{"formula": "cubic Cd2YCa", "sg": "Fm-3m, #225", "xc": "HSE12s+SOC", "calculated band gap [eV]": 0.00}
{"formula": "rhombohedral Rh4VMg3", "sg": "R-3m, #166", "xc": "PET-MAD-S 1.6 (machine-learned potential)", "remark": "without LO-TO splitting", "highest phonon wavenumber at q = 0 (without LO–TO splitting) [1/cm]": 326}
{"formula": "hexagonal In2TeSe", "sg": "P-6m2, #187", "xc": "optPBE-vdW", "remark": "without LO-TO splitting", "highest phonon wavenumber at q = 0 (without LO–TO splitting) [1/cm]": 199}
{"formula": "trigonal GaCu2ScO4", "sg": "P-3m1, #164", "xc": "LDA", "remark": "doubtful: it includes the strain energy of another functional's geometry", "formation energy per atom [eV atom⁻¹]": -2.08}
{"formula": "monoclinic ZnSrBaO2Br2", "sg": "Cm, #8", "xc": "PBEsol", "electron band mass [m_e]": 0.36}
{"formula": "tetragonal GaNiMn", "sg": "I4mm, #107", "xc": "PBEsol", "magnetic moment per atom [μ_B/atom]": 0.91}
{"formula": "cubic ZnS", "case": "+1% uniaxial strain along [001]", "xc": "r2SCAN", "mean atomic volume [Å3/atom]": 19.6, "observed": "unstrained ZnS (F-43m): volume = 19.78 Å³/atom (diffraction)"}
{"formula": "monoclinic SnAu2Pd3", "sg": "P2/m, #10", "xc": "PBEsol+DMFT", "maximum PM-phase persistent d-shell moment [μB]": 0.018, "largest instantaneous d-shell magnetic moment [μB]": 0.659, "mass enhancement factor": 1.020}
{"formula": "TaMoW2", "sg": "Fm-3m", "xc": "HISS", "remark": "doubtful", "electronic DOS in a window of about ±0.2 eV centered on the Fermi energy [states/eV per atom]": 0.288}
{"formula": "hexagonal CuPtW", "sg": "P-6m2, #187", "xc": "PBEsol", "bulk modulus B [GPa]": 282}
{"formula": "SrHfO3", "sg": "R-3", "xc": "HSE06+BSE", "refractive index at 589 nm including excitonic effects": 2.005}
{"formula": "tetragonal TiHfO4", "sg": "I4_1md, #109", "case": "+2.4% uniaxial strain along [001]", "xc": "HSE06", "calculated E_g^dir [eV]": 4.124, "energy difference ΔE with respect to the unstrained lattice [meV/atom]": 8.080, "longitudinal stress in uniaxial tension (+) or compression (−) [GPa]": 9.304}